DFT results

crystal & symmetry & functional & result & lab value \\
\hline
Ca₂Ir₃Mg & No. 194 & r²SCAN & T_MF 51 K; θ_CW 51 K; width of the magnon spectrum 262 meV & - \\
CsF₆IrTl & No. 149 & r²SCAN & shortest Ir–F bond length 1.95 angstrom; shortest Tl–F bond length 2.73 angstrom; shortest Cs–F bond length 3.03 angstrom & - \\
C₈H₁₄N₁₈ & No. 14 & r2SCAN+rVV10 & mean atomic volume 9.3 Å³/atom & volume = 9.83 Å³/atom (200 K, diffraction) \\
CoGaLaN & No. 129 & r²SCAN & maximum ρλ over the transport axes 44.4 ×10⁻¹⁶ Ω m² & - \\
GaRhTi₂ & No. 123 & r²SCAN & magnetic moment 0.35 μ_B/atom & - \\
AlAu₄Si₃Y₂ & No. 115 & r²SCAN & DOS at E_F with SOC 0.24 per eV per atom & - \\
NiInTeO6 & P42nm & r2SCAN+U shifted to the HSE06 gap & refractive index perpendicular to the c axis at 589 nm 2.55; refractive index at 589 nm for light polarized along c 3.43 & - \\
LSAO (SrLaAlO₄) & No. 107 & r²SCAN & n(O 2p) per atom summed over filled states 5.1; VBM-referenced center of mass of the occupied O 2p partial DOS -1.74 eV & - \\
Mg₂Rh₃Ti & No. 65 & r²SCAN & interband contribution to ε_2 at 0.5 eV 63; interband contribution to ε_2 at 0.75 eV 44; interband contribution to ε_2 at 1 eV 32; interband contribution to ε_2 at 1.25 eV 27; interband contribution to ε_2 at 1.5 eV 23; interband contribution to ε_2 at 2 eV 17 & - \\
CoCsLuSe₃ & No. 63 & r2SCAN+rVV10 & formation energy -1.44 eV/atom & - \\
Al₂CrS₄ & No. 2 & r²SCAN & elastic tensor component C45 -5.7 GPa; elastic tensor component C46 0.0 GPa; elastic tensor component C56 -3.3 GPa & - \\
Ir₅Ru₃ & No. 25 & r²SCAN & avg. Im ε_inter for λ from 800 to 2500 nm 60 & - \\
AuY₅Zn₂ & No. 140 & r²SCAN & formation energy -0.42 eV/atom & - \\
Cu₂FeO₆Sb & No. 1 & r2SCAN+U & elastic tensor component C11 306 GPa; elastic tensor component C12 146 GPa; elastic tensor component C13 127 GPa; elastic tensor component C22 273 GPa; elastic tensor component C23 127 GPa; elastic tensor component C33 265 GPa & - \\
ordered Rb₀.₅K₁.₅ZnSn & No. 6 & r²SCAN & mean atomic volume 36.5 Å³/atom & - \\
F₁₂Na₆Ru & No. 2 & r²SCAN & convex hull distance ΔE_hull 56 meV per atom; crystal binding energy relative to isolated atoms 3.71 eV/atom; density ρ 3.00 g/cm^3 & - \\